## rock-salt EuSe in Fm-3m
BEEF-vdW results
mean atomic volume: 30.1 Å³/atom
expt.: volume = 29.66 Å³/atom (diffraction)

## ZrCl<sub>3</sub> (zirconium trichloride) in P6<sub>3</sub>/mcm
rVV10 results
E<sub>f</sub>: -1.95 eV per atom
expt.: ZrCl3 (phase not stated): formation enthalpy = -179 kcal/mol, or -1.94 eV/atom (single crystal, 298.15 K)

## orthorhombic chromium monoboride
vdW-DF3-opt2 results
cell parameter a: 2.911 Å
b-axis lattice constant: 7.808 Å
cell length c: 2.902 Å
expt.: a = 2.96, b = 7.81, c = 2.94 Å (diffraction, on the paper's own axes)

## β-K3AlF6 in I4/m
DFT (LDA) results
mean atomic volume: 14.0 Å³/atom

## Cu in Fm-3m
vdW-DF3-opt2 results
orientation-averaged shear modulus G: 52.8 GPa
Young's modulus (isotropic average): 142 GPa
ν<sub>iso</sub>: 0.342
elastic constant C<sub>11</sub>: 187 GPa
elastic constant C<sub>12</sub>: 131 GPa
elastic constant C<sub>13</sub>: 131 GPa
expt.: shear modulus = 44 GPa (approximate), Young's modulus = 130 GPa (fcc, 298 K), Poisson's ratio = 0.343 (rolled), C11 = 171 GPa (single crystal, 298 K), C12 = 121.4 GPa (A1, single crystal, 298 K, adiabatic)

## CsSbS2 in P21/c
vdW-DF2 results
cell parameter a: 8.192 Å
b-axis lattice constant: 9.957 Å
cell length c: 7.305 Å
∠(a, c): 99.60 deg
expt.: a = 7.715, c = 7.059 Å (structure determination, on the paper's own axes)

## chalcopyrite silver aluminium sulfide, with r2SCAN cell and atomic positions
CAM-B3LYP results
calculated bandgap: 6.03 eV
expt.: band gap = 3.13 eV (chalcopyrite)

## CuAl2-type iron digermanide
vdW-DF3-opt2 results
cell parameter a: 5.865 Å
cell length c: 4.916 Å
expt.: a = 5.899 Å (CuAl2 type)

## α-quartz-type GaAsO4 in P3121
AM05 results
mean atomic volume: 14.3 Å³/atom
expt.: volume = 13.63 Å³/atom (293 K, diffraction)

## zinc-blende BeS in F-43m
DFT (r2SCAN) results
cell parameter a: 4.869 Å
expt.: a = 4.86 Å (sphalerite, powder)

## YbAs in Fm-3m
r2SCAN+D3 results
cell parameter a: 5.737 Å
expt.: a = 5.698 Å (NaCl type)

## Sn<sub>2</sub>P<sub>2</sub>Se<sub>6</sub> (tin selenohypodiphosphate) in P2<sub>1</sub>/c
r2SCAN+D4 results
mean atomic volume: 26.4 Å³/atom
expt.: volume = 25.25 Å³/atom (diffraction)

## cubic ruthenium diselenide
MS2 results
calculated bandgap: 0.74 eV
expt.: optical gap = 1.0 eV (pyrite, polycrystal)

## cubic Laves phase Mo<sub>2</sub>Hf
RPBE results
cell parameter a: 7.617 Å
expt.: a = 7.577 Å (diffraction)

## NiO in Fm-3m
revPBE+D3 results
remark: D3 may have made this false
cell parameter a: 4.178 Å
expt.: a = 4.168 Å (298 K)

## LuSi in Cmcm
BEEF-vdW results
cell parameter a: 4.155 Å
b-axis lattice constant: 10.273 Å
cell length c: 3.752 Å
expt.: a = 4.15, c = 3.75 Å (on the paper's own axes)